Computed values

* Pt2PdGe (Fmmm), Cu_Pt defect (13-fold site), 1 out of 16: DFT (r2SCAN) unit-cell parameter a 7.667 angstrom, unit-cell parameter b 7.759 angstrom, cell parameter along the c axis 8.068 angstrom, mean dopant–neighbour distance over the 13 closest atoms 2.784 angstrom, ΔV/V (per-atom volumes) -0.660 %
* ScAsSe (Pnma): hybrid DFT (HSE06) unit-cell parameter a 6.929 angstrom, unit-cell parameter b 3.705 angstrom, cell parameter along the c axis 9.146 angstrom, density ρ 5.626 g/cm³, avg. NN distance r_NN 2.684 angstrom, shortest nearest-neighbor distance 2.489 angstrom
* RbLiPbCl6 (P312): hybrid DFT (HSE06) unit-cell parameter a 6.671 angstrom, cell parameter along the c axis 7.369 angstrom, density ρ 2.995 g/cm³, avg. NN distance r_NN 2.629 angstrom, shortest nearest-neighbor distance 2.535 angstrom
* zinc-blende GaSb (F-43m), Na substituting for Ga, 1 in 16: DFT (r2SCAN) unit-cell parameter a 6.169 angstrom, mean dopant–neighbour distance over the 4 closest atoms 2.874 angstrom, ΔV/V (per-atom volumes) 1.846 %
* Ca4PdO6 (R-3c), La_Ca defect (6-fold site), 1 out of 16: DFT (r2SCAN) unit-cell parameter a 9.322 angstrom, cell parameter along the c axis 11.29 angstrom, mean dopant–neighbour distance over the 6 closest atoms 2.392 angstrom, ΔV/V (per-atom volumes) 1.872 %
* Hf6CuAs2 (P31m): DFT (r2SCAN) unit-cell parameter a 7.363 angstrom, cell parameter along the c axis 3.629 angstrom
* GaAl3PAs3 (Amm2), In substituting for Al (next to 4 As), 1 in 18: DFT (r2SCAN) unit-cell parameter a 3.988 angstrom, unit-cell parameter b 7.979 angstrom, cell parameter along the c axis 11.28 angstrom, mean dopant–neighbour distance over the 4 closest atoms 2.585 angstrom, ΔV/V (per-atom volumes) 0.908 %
* ZrMoO5 (C2/c), N_O defect (site 2 of 3), dopant: N, 10%: DFT (r2SCAN) unit-cell parameter a 7.766 angstrom, unit-cell parameter b 8.950 angstrom, cell parameter along the c axis 7.864 angstrom, mean nearest-neighbor distance d_NN of the dopant site 1.788 angstrom, ΔV/V (per-atom volumes) 7.034 %
* IrAl3 (P63/mmc), Hf_Ir defect, dopant: Hf, 12.5%: DFT (r2SCAN) unit-cell parameter a 4.302 angstrom, cell parameter along the c axis 7.917 angstrom, mean dopant–neighbour distance over the 11 closest atoms 2.728 angstrom, ΔV/V (per-atom volumes) 3.754 %
* HfZr2Se3Te3 (Cm): r2SCAN+D3(BJ) unit-cell parameter a 14.62 angstrom, unit-cell parameter b 3.860 angstrom, cell parameter along the c axis 9.523 angstrom, density ρ 6.367 g/cm³, avg. NN distance r_NN 2.741 angstrom, interaxial angle β in the conventional cell 107.9 degrees
* GaS (R-3m): r2SCAN+rVV10 unit-cell parameter a 3.588 angstrom, cell parameter along the c axis 23.25 angstrom; vs experiment: a = 3.605, c = 23.45 Å (3-layer polytype, powder X-ray diffraction)
* MgHf4S8 (C2/m): DFT (r2SCAN) unit-cell parameter a 12.44 angstrom, unit-cell parameter b 7.197 angstrom, cell parameter along the c axis 8.750 angstrom